First-principles data

Task: estimate the HSE06 result for Li2AgAsSe4 in I-42m.
Answer: calculated minimum vertical gap between the valence and conduction bands 1.99 eV

Q: What does HSE06 give for Sr(N3)2 in C2/c, monoclinic?
A: The calculated minimum vertical gap between the valence and conduction bands is 4.48 eV.

Task: estimate the PBE result for Cs2NaLuF6 in Fm-3m, cubic.
Answer: calculated minimum vertical gap between the valence and conduction bands 6.21 eV

Q: What does HSE06 give for Ca4MgSb4 in Cmce, orthorhombic?
A: The calculated minimum vertical gap between the valence and conduction bands is 0.51 eV.

Q: What does HSE06 give for Li3AlS3 in C2, monoclinic?
A: The calculated minimum vertical gap between the valence and conduction bands is 4.96 eV.

Q: What does HSE06 give for CuHg2AsSe4 in Cm, monoclinic?
A: The calculated minimum vertical gap between the valence and conduction bands is 1.69 eV and the calculated Eg (with SOC) is 1.43 eV.

As measured, Zn2NCl (Pna21) has a band gap of 3.21 eV.
Task: estimate the PBE result for Zn2NCl in Pna21, orthorhombic.
Answer: calculated minimum vertical gap between the valence and conduction bands 2.19 eV

Q: What does HSE06 give for HgBrCl in Pnma?
A: The calculated minimum vertical gap between the valence and conduction bands is 3.59 eV.